Computed values

Si3V [I4/mmm] by r2SCAN → volume 12.6 Å³ per atom
brucite-type CdH2O2 by PET-MAD-S 1.6+D3(BJ) (machine-learned potential) → volume 9.8 Å³ per atom; vs observed: CdH2O2 (Cm): volume 9.85 Å³/atom (diffraction)
Na4ICl3 [Pm-3m] by PET-OMAD-S (machine-learned potential) → volume 25.3 Å³ per atom
LaNi2Si2 [I4/mmm] by r2SCAN → volume 16.3 Å³ per atom
K2NiF4-type strontium orthotitanate, at a pressure of 8 GPa by PBEsol → volume 12.8 Å³ per atom; vs observed: Sr2TiO4 (I4/mmm) at ambient pressure: volume 13.58 Å³/atom (diffraction)
α-titanium [P63/mmc], at a pressure of 10 GPa by PBE → volume 16.1 Å³ per atom; vs observed: Ti (P63/mmc) at ambient pressure: volume 17.66 Å³/atom (diffraction)
rock-salt SrSe [Fm-3m], -0.75% uniaxial strain along [001] by PBE → volume 31.3 Å³ per atom; vs observed: unstrained SrSe (Fm-3m): volume 30.23 Å³/atom (diffraction)
Al2Os [I4/mmm], (110) in-plane biaxial strain of -0.5% by LDA → volume 13.4 Å³ per atom
cubic Laves phase lanthanum dialuminide [Fd-3m] by PBE → volume 22.5 Å³ per atom
BrO3Rb [R3m], (0001) in-plane biaxial strain of +1% by WC → volume 18.1 Å³ per atom
Mo2W3 [R-3m] by PBEsol → volume 15.6 Å³ per atom
Heusler GaHfPd2 by PBEsol → volume 15.9 Å³ per atom
AgAl [P213] by PBEsol → volume 16.4 Å³ per atom; vs observed: AgAl (R-3m): volume 17.18 Å³/atom (diffraction)
Föppl-structure lithium peroxide, at a pressure of 6 GPa by r2SCAN+rVV10 → volume 7.4 Å³ per atom; vs observed: LiO (P63/mmc) at ambient pressure: volume 8.47 Å³/atom (diffraction)
C2SiZr [P3m1] by PBEsol → volume 13.2 Å³ per atom
rhombohedral Al4C3 [R-3m] by r2SCAN → volume 11.4 Å³ per atom; vs observed: volume 11.42 Å³/atom (diffraction)